Task: estimate the r2SCAN result for a sheet of Bi2Sb2TeSe5 (remark: doubtful).
Answer: ionization potential 5.8 eV

Task: estimate the PBE+D3(BJ) result for a (010)-oriented ordered Sn0.5Si0.5O2 surface (#65) (d_slab = 13.0 Å).
Answer: ionization potential 7.2 eV

Q: What does PBE give for a (11-20)-oriented ordered Ga0.5Al0.5N surface (#160) (d_slab = 6.3 Å)?
A: The ionization potential is 5.7 eV.

Q: What does SCAN give for a (0001)-oriented Na3As-type sodium antimonide surface (d_slab = 9.5 Å)?
A: The ionization potential is 2.9 eV.
Experimentally, Na3Sb (P63/mmc) has an ionisation energy of 3.1 eV (film, photoelectric threshold energy, photoemission threshold).

Task: estimate the LDA result for a nanosheet of orthorhombic germanium selenide (1 ML).
Answer: ionization potential 4.4 eV
Experimentally, GeSe (orthorhombic (GeS-type, Pnma)) has an ionisation energy of 5.47 eV (photoemission).

Task: estimate the HSE06@PBE result for the (11-20) surface of GaAlO3 (R-3) (9.9 Å film).
Answer: ionization potential 8.4 eV

Task: estimate the PBE0@PBE result for a (010)-oriented Al3P2As surface (#44) (d_slab = 11.8 Å).
Answer: ionization potential 6.3 eV

Task: estimate the PW91 result for a (001)-oriented ScLuO3 surface (#12) (d_slab = 5.9 Å).
Answer: ionization potential 6.0 eV

Q: What does revTPSS give for a nanosheet of Bi2Sb2Se3Te3 (remark: doubtful)?
A: The ionization potential is 5.7 eV.

Task: estimate the HSE06@PBE result for a (11-20)-oriented PbCdSeTe surface (#160) (d_slab = 8.7 Å).
Answer: ionization potential 5.5 eV

Q: What does PBE+D4 give for a (11-20)-oriented CaAl2Si2 surface (#164) (d_slab = 8.3 Å)?
A: The ionization potential is 3.9 eV.

Task: estimate the HSE06 result for a (10-10)-oriented wurtzite cadmium selenide surface (d_slab = 11.2 Å).
Answer: ionization potential 6.2 eV
In experiments on CdSe (P63mc), the ionisation energy is 6.6 eV (photoemission threshold).

Q: What does LDA give for the (001) face of lead iodide (PbI2) (#136) (d_slab = 11.8 Å)?
A: The ionization potential is 6.0 eV.

Q: What does HSEsol give for a (11-20)-oriented TlIn2P3 surface (#156) (d_slab = 8.4 Å)?
A: The ionization potential is 5.6 eV.

Task: estimate the HSE06@PBE result for a (11-20)-oriented B2CS surface (#160) (d_slab = 8.7 Å).
Answer: ionization potential 5.2 eV

Task: estimate the r2SCAN result for a (11-20)-oriented ordered Sn0.25Ge0.75 surface (#160) (4.2 Å thick hydrogen-passivated film).
Answer: ionization potential 5.0 eV